First-principles data

r2SCAN meta-GGA run on RbAuS2O8 (P-1, No. 2) (remark: doubtful: two programs disagree under PBEsol) finished: cell parameter along the b axis = 5.042 Å [experiment: a = 4.236, b = 4.975, c = 8.89 Å (single crystal, single-crystal diffraction, on the paper's own axes)]
PBEsol+SOC run on TiVO3 (R3c, No. 161) (remark: not the ground state) finished: net spin moment = 0.47 μB/atom
r2SCAN meta-GGA run on KInAg2F4 (Pm, No. 6) finished: ΔEf = -1.87 eV atom⁻¹
DFT (PBEsol) run on zinc-blende CdSe finished: mean atomic volume = 28.2 Å³ per atom [experiment: CdSe (P63mc): volume 28.05 Å³/atom (diffraction)]
EAM (force field) run on Mo2Ag2Cu (I4mm, No. 107), +0.8% strain applied along the [001] axis (remark: doubtful: it relaxed to a cell whose proportions differ from the given one's by over 8%; without LO-TO splitting) finished: highest phonon wavenumber at q = 0 (without LO–TO splitting) = 203 cm^-1
r2SCAN meta-GGA run on LuHOSe (P21/m, No. 11) finished: unit cell dimension a = 5.596 Å, cell parameter along the b axis = 3.925 Å, c = 6.327 Å, theoretical density = 7.097 g/cm^3, avg. NN distance rNN = 1.745 Å, lattice angle β of the conventional cell = 114.2 degrees
optB88-vdW run on Ta2C (Fd-3m, No. 227) (remark: doubtful: it includes the strain energy of another functional's geometry) finished: ΔEf = -0.51 eV atom⁻¹ [experiment: Ta2C (P-3m1): formation enthalpy -200.4 kJ/mol (powder, 298 K, torsion-effusion CO equilibrium pressures at 1740-1900 K)]
HSE12s run on Mg2PtPd (I4/mmm, No. 139) finished: electronic density of states near the Fermi level (within about 0.2 eV) = 0.215 states/eV per atom, average Fermi velocity = 11.02 10⁵ m/s
r2SCAN meta-GGA run on YBiO4 (I41/amd) finished: theoretical density = 6.441 g/cm^3, avg. NN distance rNN = 2.042 Å, unit cell dimension a = 7.310 Å, c = 6.984 Å, mean Bi-site bond distance (CN = 4) = 1.992 Å
SevenNet-l3i5 (machine-learned potential) run on Cr6PdPtN2 (Fm-3m, No. 225), [001], [110] shear strain component = +4.5% finished: elastic strain energy = 4.001 meV per atom, shear stress σs = 2.507 GPa
DFT (PBEsol) run on Ag2HgSiSe4 (I-42m, No. 121), [110], [001] shear strain component = +6.75% (remark: without LO-TO splitting) finished: highest phonon wavenumber at q = 0 (without LO–TO splitting) = 397 cm^-1
HSEsol run on Ta2Pb (I4/mmm, No. 139) finished: elastic tensor component C13 = 114.3 GPa, elastic tensor component C33 = 291.8 GPa, elastic tensor component C44 = 99.69 GPa, νH = 0.279, polycrystalline longitudinal sound velocity = 4.263 km s⁻¹, vt (polycrystal) = 2.362 km s⁻¹
rVV10 run on AsSeCl (P21/m, No. 11) finished: bulk modulus B0 = 28 GPa
PET-OMat-S (machine-learned potential) run on LiNi4Sb (F-43m, No. 216) finished: mean atomic volume = 13.0 Å³ per atom
r2SCAN meta-GGA run on AuAs3O8 (C2/m, No. 12) (remark: doubtful) finished: harmonic mean of the directional hole effective masses = 4.135 m_0
DFT (PBEsol) run on RuAl2 (Fddd, No. 70), P = 4 GPa (remark: without LO-TO splitting) finished: highest phonon wavenumber at q = 0 (without LO–TO splitting) = 484 cm^-1
MACE-MPA-0 (machine-learned potential) run on CuAlSe2 (P42/m, No. 84), +2.25% (001) biaxial strain, out-of-plane dimension fixed finished: elastic strain energy = 1.395 meV per atom, direction-averaged in-plane stress σip (positive for tension) = 0.323 GPa
EAM (force field) run on Ni4Ag (Immm, No. 71) finished: mean atomic volume = 12.6 Å³ per atom
HSE06 hybrid DFT run on La3Y3Bi3Te2Se (Cm, No. 8) finished: ΔEf = -1.52 eV atom⁻¹
HISS run on Sr2CuO4 (I4/mmm, No. 139) finished: electronic density of states near the Fermi level (within about 0.2 eV) = 0.070 states/eV per atom
BEEF-vdW run on Zr2GaC (C2/m, No. 12) finished: mean atomic volume = 17.1 Å³ per atom
HSE06 hybrid DFT run on TiP-type ZrAs (P63/mmc), at 5 GPa finished: calculated energy band gap = 0.00 eV [experiment: ZrAs (P63/mmc) at ambient pressure: band gap 0 eV (metallic, no gap)]
r2SCAN meta-GGA run on Al6WO12 (R-3, No. 148), P = 4 GPa finished: volume change = -1.594 %
r²SCAN+SOC run on Mg4Sn3GeN8 (P1, No. 1) finished: calculated energy band gap = 1.95 eV
r²SCAN0 run on Rb2MnCl5Br (I4mm, No. 107) finished: net spin moment = 0.33 μB/atom
r2SCAN meta-GGA run on YWN3 (P21/m) finished: Debye temperature from elastic wave velocities = 346.1 K
HSE06 hybrid DFT run on MgSn2HgTe4 (P2/m, No. 10) finished: calculated energy band gap = 0.00 eV
r2SCAN meta-GGA run on CaSnTi2O6 (Amm2, No. 38) finished: theoretical density = 4.529 g/cm^3, avg. NN distance rNN = 1.949 Å, unit cell dimension a = 3.721 Å, cell parameter along the b axis = 7.512 Å, c = 9.196 Å, mean Sn-site bond distance (CN = 4) = 2.245 Å
GW (G0W0 from HSE06) run on InGa3O6 (Cm) finished: calculated energy band gap = 4.50 eV [experiment: (In0.25Ga0.75)2O3 (alloy): band gap 4.55 eV (film)]
HSE06 hybrid DFT run on LaNiO2 (P4/mmm), -3% biaxial strain in the (100) plane (remark: doubtful; without LO-TO splitting) finished: highest phonon wavenumber at q = 0 (without LO–TO splitting) = 650 cm^-1
DFT (PBEsol) run on wurtzite GaP (remark: doubtful) finished: relative permittivity εr (electronic contribution, averaged over directions) = 10.37, n∞ (orientational average) = 3.220 [experiment: GaP (F-43m): refractive index 3.2 (optical region); GaP (phase not stated): electronic permittivity 8.8599 (single crystal, 87 K, infrared optical measurement)]
MACE-MPA-0 (machine-learned potential) run on Sc2AgP2O (C2/m, No. 12) finished: arithmetic mean of the Voigt and Reuss shear moduli = 38.69 GPa, VRH Young's modulus = 101.0 GPa, νH = 0.305, polycrystalline longitudinal sound velocity = 5.421 km s⁻¹, vt (polycrystal) = 2.874 km s⁻¹, Debye temperature from elastic wave velocities = 377.2 K